| compound | space group | system | method | remark | result | experimental value |
|---|---|---|---|---|---|---|
| anatase HfO2 | I41/amd | Nb substituting for Hf, under -0.5% of biaxial strain in the (001) plane, 1 in 10 | MACE-MPA-0+D3(BJ) (machine-learned potential) | - | substitutional energy 3.42 eV | - |
| SnGeO4 | Cmmm | neutral O vacancy (next to 1 Ge and 2 Sn), 24-atom cell, from the pure elements | LDA | doubtful: it includes the strain energy of another functional's geometry | E_f 3.97 eV | - |
| S3 Se1 Te1 Zn5 | Imm2, no. 44 | - | GGA-PBEsol | - | cell volume per atom 21.5 Å³/atom | - |
| Hf1 Pt1 S4 | P2/m, no. 10 | two-dimensional (2D) nanosheet, 2-layer | HSE | doubtful: the cells may differ in a second way, such as a distortion that only some of them made, so their differences needn't come from the stated change | calculated min. direct gap 2.057 eV | - |
| Al1 Ga1 In2 S6 | R3, no. 146 | - | MACE-MPA-0 (machine-learned potential) | - | shear modulus (VRH average) 16.92 GPa; VRH-averaged elastic modulus E 47.04 GPa; max. Γ phonon freq. (computed cell) 327.8 1/cm; formation energy referenced to the R3c phases of InGaS3 and InAlS3 1.201 meV/atom; VRH Poisson's ratio 0.390; polycrystalline longitudinal elastic wave velocity vl 4.710 km/s | - |
| beta-CsCrCl3 | - | (100) surface plane, slab thickness = 18.6 Å | LDA | not the ground state | ionisation energy 3.30 eV | - |
| Ru2 Si1 | Pnma, no. 62 | (001) surface plane, slab thickness = 3.7 Å | GGA-PBEsol | - | average nearest-neighbour interatomic distance 2.387 Å; z_max − z_min of the slab's atomic positions 2.536 Å; shortest interatomic distance d_min 2.296 Å | - |
| Ni1 Pt1 | P-6m2, no. 187 | - | GGA-PBEsol | - | heat of formation -0.01 eV atom⁻¹ | Ni1 Pt1 (P4/mmm): formation enthalpy -19 kJ/mol (298 K, calorimetry) |
| GaSe | - | neutral Ga-on-Se antisite in a sheet, 32-atom cell | r²SCAN | doubtful | ionisation energy 5.07 eV | - |
| La1 O3 Y1 | P3m1, no. 156 | substitutional titanium on the yttrium site, 25% Ti-doped, under -1.2% (0001) epitaxial strain | AM05 | - | total spin moment per cell 1 μB; maximum site-projected spin moment 0.426 μB | - |
| ilmenite-type NiTiO3 | - | (0001) surface plane, slab thickness = 18.1 Å | GGA-PBEsol | not the ground state | work function φ 6.74 eV | - |
| Al1 Ga2 P2 Sb1 | P3m1, no. 156 | (11-20) surface plane, slab thickness = 8.1 Å | rSCAN | - | ionisation energy 5.34 eV | - |
| Al3 C4 O4 V3 | Pm, no. 6 | substitutional fluorine on the oxygen site (next to 3 V), 12.5% F-doped | GGA-PBE | - | cell length a 7.543 Å; cell length b 3.284 Å; unit cell dimension c 7.859 Å; average bond length at the dopant site (3 nearest neighbors) 2.050 Å; per-atom volume change ΔV/V0 0.711 % | - |
| V2MnGaO6 | R3 | - | LDA | - | magnetization M 0.80 μ_B/atom | - |
| 2H-TaS2 | - | two-dimensional (2D) nanosheet, 3-layer | r²SCAN | - | work function φ 6.09 eV | TaS2 (P63/mmc): work function 5.6 eV |
| I6 La1 Y1 | R3, no. 146 | - | PBE+D3(BJ) | - | heat of formation -1.79 eV atom⁻¹ | - |